{"formula": "Hf2ZrGeO8", "sg": "Pmm2", "xc": "AM05", "remark": "doubtful: it includes the strain energy of another functional's geometry", "formation energy from the elements [eV atom⁻¹]": -3.01}
{"formula": "SiGe", "sg": "P3m1, trigonal", "case": "uniaxial strain ∥ [11-20]: +2.4%", "xc": "PET-OMat-S (machine-learned potential)", "lowest optical-branch frequency at the BZ center (negative for an imaginary mode) [cm^-1]": 57.35}
{"formula": "InLiO", "sg": "P4/mmm, tetragonal", "case": "biaxially strained by +1.6% in the (110) plane", "xc": "DFT-LDA", "relative change in the (110) interplanar spacing [%]": -1.658}
{"formula": "TiMoN2", "sg": "P-6m2, hexagonal", "case": "3 GPa", "xc": "DFT (PBEsol)", "average volume per atom [Å³ per atom]": 9.6}
{"formula": "cubic SrTiO3", "sg": "Pm-3m, cubic", "case": "biaxially strained by -3% in the (111) plane", "xc": "DFT (PBEsol)", "remark": "without LO-TO splitting", "highest-frequency Γ mode without LO–TO splitting [cm^-1]": 609, "lab value": "unstrained SrTiO3 (cubic perovskite, Pm-3m): highest zone-centre phonon 546.1 cm⁻¹ (single crystal, 300 K, FTIR reflectivity)"}
{"formula": "SrZn2P2", "sg": "P-3m1, trigonal", "xc": "PBE+D3(BJ)", "average volume per atom [Å³ per atom]": 20.0}
{"formula": "Pb4Se3S", "sg": "Pm-3m, cubic", "xc": "hybrid DFT (HSE06)", "calculated band gap E_g [eV]": 0.85}
{"formula": "Li2MnFeO4", "sg": "P2, monoclinic", "xc": "PET-OMat-S (machine-learned potential)", "bulk modulus B [GPa]": 112}
{"formula": "Na2GeO3", "sg": "Cmc21, orthorhombic", "case": "(001)-plane biaxial strain: +2.25%, cell clamped out of plane", "xc": "r²SCAN+D3(BJ)", "m_e* [mₑ]": 0.43}
{"formula": "ZnO", "sg": "P63/mmc, hexagonal", "xc": "rev-vdW-DF2", "energy difference ΔE with respect to the P42/mnm phase [meV/atom]": 229.2}
{"formula": "ZnSnO2", "sg": "P4mm, tetragonal", "xc": "PBEsol+D3(BJ)", "remark": "doubtful: it includes the strain energy of another functional's geometry", "formation energy from the elements [eV atom⁻¹]": -1.15}
{"formula": "Cs2Rb2NCl", "sg": "Pm, monoclinic", "xc": "DFT-LDA", "formation energy from the elements [eV atom⁻¹]": -0.44}
{"formula": "α-Bi2Se3", "case": "biaxially strained by +1.6% in the (0001) plane", "xc": "PBEsol+D3(BJ)", "total energy per atom referenced to zero strain [meV/atom]": 3.525, "average in-plane stress (σ_xx + σ_yy)/2 (tensile > 0) [GPa]": 1.334}
{"formula": "SnS2", "case": "isolated sheet", "xc": "DFT (r2SCAN)", "ionization potential [eV]": 7.13}
{"formula": "W3MoO12", "sg": "Pmm2, orthorhombic", "case": "biaxially strained by +1.6% in the (001) plane", "xc": "DFT (PBEsol)", "lowest optical-branch frequency at the BZ center (negative for an imaginary mode) [cm^-1]": -293.7}
{"formula": "ZrTiO4", "sg": "P21/m, monoclinic", "case": "3 GPa", "xc": "GLLB-SC", "remark": "doubtful: the cell's symmetry or starting geometry may have kept it from a lower structure", "calculated band gap E_g [eV]": 5.16, "lab value": "ZrTiO4 (alloy, Pbcn) at ambient pressure: band gap 3.65 eV (diffuse reflectance at room temperature)"}
{"formula": "Cd3B2Pb3C2", "sg": "P-6m2", "xc": "SCAN", "D(E) averaged from about 0.2 eV below to about 0.2 eV above E_F [states/eV per atom]": 0.400}
{"formula": "CdZn4Te5", "sg": "I-4m2", "xc": "DFT-LDA", "calculated E_g (direct) [eV]": 1.114}
{"formula": "Ta3W3N4", "sg": "P4mm, tetragonal", "xc": "SCAN", "calculated band gap E_g [eV]": 0.00}
{"formula": "Bi4AsO4I", "sg": "C2/m", "case": "+1.5% uniaxial strain along [001], other dimensions held", "xc": "DFT (PBEsol)", "total energy per atom referenced to zero strain [meV/atom]": 1.465, "σ_uniaxial (tensile > 0) [GPa]": 1.551}
{"formula": "SnPtSe4", "sg": "P-3m1, trigonal", "case": "biaxially strained by -0.5% in the (0001) plane", "xc": "rVV10", "average volume per atom [Å³ per atom]": 24.2}
{"formula": "Fe2GaN3", "sg": "Imm2, orthorhombic", "case": "(100)-plane biaxial strain: +2.4%, cell clamped out of plane", "xc": "DFT (r2SCAN)", "D(E) averaged from about 0.2 eV below to about 0.2 eV above E_F [states/eV per atom]": 0.506}
{"formula": "TaNbN2", "sg": "P3m1, trigonal", "xc": "DFT (PBEsol)", "D(E) averaged from about 0.2 eV below to about 0.2 eV above E_F [states/eV per atom]": 0.255, "average band velocity magnitude at E_F [10⁵ m/s]": 3.272}
{"formula": "WMo2ReSe8", "sg": "Pmm2, orthorhombic", "xc": "GFN1-xTB (tight binding)", "remark": "doubtful: it relaxed to a cell whose proportions differ from the given one's by over 8%", "average volume per atom [Å³ per atom]": 19.3}
{"formula": "TaNbC2", "sg": "P-6m2", "xc": "PET-OMat-S (machine-learned potential)", "average volume per atom [Å³ per atom]": 11.7}
{"formula": "Ba2CoNbO6", "sg": "P4/mmm, tetragonal", "xc": "MACE-MPA-0 (machine-learned potential)", "bulk modulus B [GPa]": 114}
{"formula": "epsilon-FeSi", "case": "biaxially strained by +0.8% in the (001) plane", "xc": "HSEsol", "calculated E_g (direct) [eV]": 1.460, "lab value": "unstrained FeSi (cubic FeSi (B20), P213): smallest direct gap 0.07 eV (single crystal, 7 K, spectroscopic ellipsometry)"}
{"formula": "CrMo3N4", "sg": "P63mc, hexagonal", "case": "5 GPa", "xc": "WC", "calculated band gap E_g [eV]": 0.00}
{"formula": "LuYAl2O6", "sg": "P4/mmm, tetragonal", "xc": "DFT (PBEsol)", "m_e* [mₑ]": 0.44}
{"formula": "Pd3Au3Sn2", "sg": "R-3m, rhombohedral", "xc": "DFT (PBE)", "average volume per atom [Å³ per atom]": 18.1}
{"formula": "Ga3Al3Sb5P", "sg": "P3m1", "xc": "PET-OMat-S (machine-learned potential)", "bulk modulus B [GPa]": 49}
{"formula": "Ti6PtNi6Ga16", "sg": "Fm-3m, cubic", "xc": "DFT (PBE)", "maximum local spin moment [μ_B]": 0.000}